DFT results

crystal; space group; case; theory; calculated band gap [eV]; expt.
strontium hafnate; R3m; under 10 GPa pressure; B3LYP; 5.78; SrHfO3 (cubic perovskite, Pm-3m) at ambient pressure: band gap = 6.1 eV
rock-salt CsCl; Fm-3m; -2% biaxial strain in the (001) plane; DFT-LDA; 4.66; unstrained CsCl (Pm-3m): band gap = 8.1 eV
MnCoPdNi; Pmmm; (001)-plane biaxial strain: +1%, cell clamped out of plane; DFT-LDA; 0.00; -
Sr₂CeSnO₆; P4/mmm; under 3 GPa pressure; DFT (PBEsol); 2.40; -
beryllium selenate; I4̄; -; GW (G₀W₀@PBE); 7.35; -
magnesium tin nitride; P3m1; -; HSE06+D3(BJ); 0.73; MgSnN2 (alloy, Fm-3m): band gap = 2.3 eV
Mg₄S₂SeTe; P2/m; -; DFT (PBE); 0.76; -
MnSbS₃; R3̄; (0001)-plane biaxial strain: -2.4%, cell clamped out of plane; HSE06 hybrid DFT; 0.48; -
NaLiClBr; R3m; -; GW (G₀W₀@PBE); 7.00; -
CdCoO2; Pmmm; -; MS2; 0.00; -
RbLuS2; R-3m; -; HSE06@PBE; 3.40; RbLuS2 (R-3m): optical gap = 4.0 eV (at room temperature, from photoluminescence excitation spectra, on an Eu-doped single crystal)
InBP₂; P4̄m2; (001)-plane biaxial strain: +3%, cell clamped out of plane; GW (G₀W₀@PBE); 0.84; -
Ba2TiSnO6; P4mm; on the lattice of Pb2TiSnO6; DFT (PBE); 2.96; -
gadolinia; P6/mmm; -; r2SCAN meta-GGA; 1.98; Gd2O3 (Ia-3): band gap = 5.2 eV
InAlO₃; R3c; -; GW (G₀W₀@PBE); 4.11; -
SbTaC₂; P6₃mc; -; r2SCAN meta-GGA; 0.00; -
AgZn₂OH₃; P4/mmm; -; RPBE; 0.00; -
Pb₃GeSi₆; R3m; -; RPBE; 0.00; -
BiAlS₃; R3c; under 1.5 GPa pressure; DFT (PBE); 1.32; -
Ti₃V₃Al₂C₄; P3̄m1; -; LAK; 0.00; -
Pb2CdS2Se; P-3m1; -; RPBE; 0.67; -
ZnGa₂; Fm3̄m; -; WC; 0.00; -
Rb₂AgPO₄; P2₁/m; under 3 GPa pressure; DFT (PBEsol); 2.30; -
NaLaHf₂O₆; P4/mmm; -; optB88-vdW; 3.50; -
tin(II) sulfide; Pnma; +3% equibiaxial strain in (100); HSE06@PBE; 1.35; unstrained SnS (alpha-SnS, orthorhombic Pnma): band gap = 1.05 eV
silicon carbide; R3̄m; +1.6% uniaxial deformation along [112̄0]; HSE06@PBE; 1.24; unstrained SiC (4H, P63mc): band gap = 3.23 eV (indirect)
HfNb₃O₈; Pmmm; -; optB88-vdW; 0.00; -
NbW₃Se₈; Pmm2; +3.6% uniaxial deformation along [100]; rev-vdW-DF2; 0.00; -
TiPdNi₂Si₄; Pm; under +5.4% shear between [001] and [010]; r2SCAN meta-GGA; 0.00; -
Pd₂GeIn; C222; under 10 GPa pressure; PBEsol+SOC; 0.00; -
Al2PAs; P3m1; -; GW (G₀W₀@PBE); 2.36; -
inverse perovskite Ba₃PbO; -; -2.4% equibiaxial strain in (001); PBE+SOC; 0.00; -